Calculated properties

Ta4Nb3Mo in P4/mmm
functional: r²SCAN
cell volume per atom: 17.7 Å³/atom

Pr3Cu2CmO8 in P4mm
functional: r²SCAN
cell volume per atom: 13.8 Å³/atom

Ba2YPd3Sb4 in P-4m2
functional: r²SCAN+rVV10
cell volume per atom: 26.3 Å³/atom

Sr3AuSn3 in C2/m
functional: r²SCAN
cell volume per atom: 31.2 Å³/atom

PtIn2 in C2/m
functional: r²SCAN
cell volume per atom: 20.9 Å³/atom
experiment: PtIn2 (Fm-3m): volume = 21.48 Å³/atom (diffraction)

Mg3MnSe4 in Pmn21
functional: r²SCAN+rVV10
cell volume per atom: 25.8 Å³/atom

La2Pt3InSi4 in P-4m2
functional: r²SCAN
cell volume per atom: 19.1 Å³/atom

SrPdIn in Pnma
functional: r²SCAN
cell volume per atom: 24.9 Å³/atom